Simulation summary

We ran GGA-PBE on TiRe (space group Cmmm) and found that its energy of formation is -0.3 eV per atom.

When an atomically thin sheet of SbI3 is calculated with PET-OMat-S (machine-learned potential), the energy of formation is -0.5 eV per atom.

When Mg5HgSTe3Se2 (space group Cm) is calculated with GGA-PBEsol, the energy of formation is -0.9 eV per atom.

We ran MACE-MPA-0 (machine-learned potential) on monoclinic Sb3AlGa2P2As4 (space group Cm) and found that its energy of formation is -0.1 eV per atom.

We ran GGA-PBE on triclinic Ba2SeS3 (space group P1) and found that its energy of formation is -1.4 eV per atom.

When monoclinic Na2LiN3C3O3 (space group Cm) is calculated with GGA-PBEsol (remark: doubtful: it includes the strain energy of another functional's geometry), the energy of formation is -1.0 eV per atom.

We ran revPBE on β-Sn3N4 (space group P63/m) (remark: doubtful: it includes the strain energy of another functional's geometry) and found that its energy of formation is 0.5 eV per atom.

We ran GGA-PBEsol on an atomically thin sheet of Hf3ZrSe6S2 (remark: doubtful: it includes the strain energy of another functional's geometry) and found that its energy of formation is -1.4 eV per atom.

When rhombohedral ScSbSe2Te (space group R3m) is calculated with PET-OMat-S+D3(BJ) (machine-learned potential), the energy of formation is -0.8 eV per atom.

We ran PET-MAD-S 1.6 (machine-learned potential) on monoclinic hafnium zirconium nitride Hf5ZrN4 (space group Pm) and found that its energy of formation is -1.6 eV per atom.

When HfZrO4 (space group P21) is calculated with SevenNet-l3i5+D3(BJ) (machine-learned potential), the energy of formation is -3.5 eV per atom.

We ran GGA-PBEsol on monoclinic Al4GaAsSb4 (space group Cm) and found that its energy of formation is -0.1 eV per atom.

In the lab, MnTe (P63/mmc) shows a formation enthalpy of -111.3 kJ/mol, or -0.5768 eV/atom (NiAs type). When α-MnTe (space group P63/mmc) is calculated with GGA-PBE (remark: not the ground state), the energy of formation is -0.1 eV per atom.

Experiment gives Ni2Si (Pnma) a formation enthalpy of -33.6 kcal/mol (298 K). We ran r²SCAN on cubic nickel silicide Ni2Si (space group Fm-3m) (remark: doubtful: it includes the strain energy of another functional's geometry) and found that its energy of formation is -0.4 eV per atom.

We ran SevenNet-l3i5 (machine-learned potential) on tetragonal titanium iridium oxide TiIrO4 (space group I-4m2) and found that its energy of formation is -1.7 eV per atom.

When monoclinic W2S3Se (space group Pm) is calculated with PET-OMat-S+D3(BJ) (machine-learned potential), the energy of formation is -0.9 eV per atom.

Experimentally, In2Te5 (phase not stated) has a formation enthalpy of -175.3 kJ/mol (298.15 K). We ran PET-MAD-S 1.6 (machine-learned potential) on tetragonal indium telluride In2Te5 (space group I4/m) and found that its energy of formation is -0.3 eV per atom.

When trigonal Li-Ag compound LiAg2 (space group P-3m1) is calculated with SCAN, the energy of formation is -0.1 eV per atom.

When AuPdSn2 (space group P-3m1) is calculated with GGA-PBE, the energy of formation is -0.4 eV per atom.

When monoclinic Y2LaScSi4O14 (space group C2) is calculated with GGA-PBEsol (remark: doubtful: it includes the strain energy of another functional's geometry), the energy of formation is -3.3 eV per atom.

Experiment gives GeO2 (P3221) a formation enthalpy of -550 kJ/mol (298 K, thermochemical tables). We ran GGA-PBE on α-quartz GeO2 (space group P3221) and found that its energy of formation is -1.6 eV per atom.

When rhombohedral sodium tantalum niobium oxide Na2TaNbO6 (space group R3) is calculated with GGA-PBE (remark: doubtful: it includes the strain energy of another functional's geometry), the energy of formation is -2.6 eV per atom.

We ran GGA-PBE on orthorhombic rhodium cadmium lead germanide Rh2CdPb2Ge (space group Fmm2) and found that its energy of formation is -0.1 eV per atom.

When monoclinic tungsten molybdenum nitride WMoN (space group P2/m) is calculated with GGA-PBE, the energy of formation is -0.2 eV per atom.

We ran PET-OMat-S (machine-learned potential) on orthorhombic Ru-Ni compound Ru5Ni (space group Pmn21) and found that its energy of formation is 0.1 eV per atom.

When orthorhombic cadmium magnesium zinc oxide CdMgZn2O4 (space group Amm2) is calculated with MACE-MPA-0+D3(BJ) (machine-learned potential), the energy of formation is -1.7 eV per atom.

When In2ClI (space group C2/m) is calculated with LAK (remark: doubtful: it includes the strain energy of another functional's geometry), the energy of formation is -0.9 eV per atom.

When tetragonal Te5Se3 (space group I4/mmm) is calculated with PET-OMat-S (machine-learned potential), the energy of formation is 0.1 eV per atom.

When spinel CdCr2Se4 (space group Fd-3m) is calculated with LDA (remark: doubtful: it includes the strain energy of another functional's geometry), the energy of formation is -0.5 eV per atom.

When monoclinic LiYO2 is calculated with GGA-PBE (remark: doubtful: it includes the strain energy of another functional's geometry), the energy of formation is -2.9 eV per atom.

We ran GGA-PBE on monoclinic GeHfN2O (space group Cm) and found that its energy of formation is -1.3 eV per atom.

We ran GGA-PBEsol on tetragonal Ta-Nb-W-Co compound Ta2NbWCo12 (space group I4/mmm) and found that its energy of formation is -0.2 eV per atom.